Calculated properties

When orthorhombic nickel monogermanide (-2.4% biaxial strain in the (001) plane) is calculated with PBEsol, the cell volume per atom is 12.9 Å³/atom. Experiment gives unstrained NiGe (Pnma) a volume of 13.40 Å³/atom (diffraction).
When Li2TaNbO6 (R-3, #148) is calculated with PBEsol, the cell volume per atom is 10.6 Å³/atom.
We ran LDA on BaPbHf2O6 (P4/mmm, #123) (remark: doubtful: it includes the strain energy of another functional's geometry) and found that its ΔE_f is -3.25 eV/atom.
We ran PBEsol on Pb2ZrTiO6 (P4/mmm) (at 2.5 GPa) and found that its direction-averaged hole mass m_h (harmonic mean) is 0.426 m₀.
When RbCaI3 (Pnma, #62) is calculated with PBEsol, the calculated band-gap energy is 3.36 eV.
When HfPtSe4 (P2/m) (+1% uniaxial strain along [001]) is calculated with MACE-MPA-0+D3(BJ) (machine-learned potential), the E_strained − E_unstrained is 0.376 meV per atom and the uniaxial tensile stress (negative in compression) is 0.534 GPa.
When rock-salt silver monochloride (+1.5% uniaxial strain along [110]) is calculated with PBEsol, the CBM effective mass is 0.25 m₀. In experiments on unstrained AgCl (Fm-3m), the electron mass is 0.302 m_e.
We ran PBE+U on Cs2Li3FeO4 (Ibam) and found that its cell volume per atom is 15.6 Å³/atom.
We ran LDA on iridium monosilicide (P213, #198) (+1% uniaxial strain along [001]) (remark: without LO-TO splitting) and found that its highest Γ-point phonon frequency is 369 1/cm.
When Ta2Nb2VN5 (C2/m) is calculated with r2SCAN, the density of states N(E) averaged over approximately E_F ± 0.2 eV is 0.443 states/eV per atom.
When Pt2Si (I4/mmm) (+3.6% uniaxial strain along [100], other dimensions held) is calculated with PBEsol (remark: without LO-TO splitting), the highest Γ-point phonon frequency is 322 1/cm.
We ran GFN1-xTB (tight binding) on ordered Sn0.25Si0.75C (P-43m, #215) (-1% biaxial strain in the (111) plane) and found that its CBM effective mass is 0.51 m₀.
We ran PBEsol on aluminium antimonide (I-4m2, #119) and found that its cell volume per atom is 22.7 Å³/atom. Experiment gives AlSb (F-43m) a volume of 28.86 Å³/atom (diffraction).
We ran rev-vdW-DF2 on 3R-MoSe2 (R3m) (-0.5% biaxial strain in the (0001) plane) and found that its a is 3.290 Å, its unit-cell parameter c is 19.52 Å, its theoretical density is 6.910 g/cm^3, its average distance from each atom to its closest neighbor is 2.536 Å, its minimum distance from Se to its nearest neighbors is 2.536 Å and its distance from Se to its farthest first-shell neighbor is 2.537 Å. As measured, unstrained MoSe2 (3R, R3m) has a = 3.292, c = 19.392 Å. As measured, unstrained MoSe2 (P63/mmc) has a density of 6.9 g/cm³.
We ran PBEsol on AsNbO4 (P-1, #2) and found that its Hill shear modulus is 38.32 GPa, its Hill Young's modulus E_H is 88.55 GPa, its ν_VRH is 0.155, its v_L (polycrystal) is 4.434 km s⁻¹ and its transverse acoustic velocity v_T in polycrystalline form is 2.832 km s⁻¹.
We ran PBE on ordered Sn0.2Si0.8C (P3m1, #156) and found that its direction-averaged hole mass m_h (harmonic mean) is 0.598 m₀.
When a 2D sheet of zirconium(IV) selenide is calculated with r2SCAN, the E_vac − E_CBM is 5.15 eV.
When orthorhombic barium titanium oxide is calculated with GW (G₀W₀@LDA), the calculated band-gap energy is 3.79 eV. Measurements on BaTiO3 (P4mm) find a band gap of 3.1 eV (bulk).
We ran PBEsol on Ag3In4Sb (Pm, #6) (+2.25% shear strain between [100] and [010]) and found that its density of states N(E) averaged over approximately E_F ± 0.2 eV is 0.367 states/eV per atom, its E_strained − E_unstrained is 0.496 meV per atom and its shear stress is 0.321 GPa.
When Hf3Al3C5 (P63/mmc, #194) is calculated with vdW-DF-C09 (remark: doubtful: it includes the strain energy of another functional's geometry), the ΔE_f is -0.66 eV/atom.
When BaCd2P2 (P-3m1) is calculated with PBEsol, the theoretical density is 5.689 g/cm^3, the average distance from each atom to its closest neighbor is 2.756 Å, the a is 4.374 Å, the unit-cell parameter c is 7.470 Å and the average P-site bond length (4 nearest neighbors) is 2.667 Å. In experiments on it, a = 4.402 Å (powder, Guinier X-ray diffraction).
When ordered Sc0.5Al0.5N (R-3m, #166) (+2% biaxial strain in the (11-20) plane) is calculated with PW91, the direction-averaged hole mass m_h (harmonic mean) is 0.485 m₀, the E_strained − E_unstrained is 11.84 meV per atom and the average in-plane stress (tensile positive) is 9.531 GPa.
We ran PBE on BeFeNi2 (P4/mmm) (+1.5% biaxial strain in the (001) plane) and found that its cell volume per atom is 10.2 Å³/atom.
When tetragonal zirconium oxide (+3.6% biaxial strain in the (001) plane, other dimensions held) is calculated with PBEsol, the average distance from each atom to its closest neighbor is 2.103 Å, the minimum distance from O to its nearest neighbors is 2.103 Å and the distance from O to its farthest first-shell neighbor is 2.103 Å.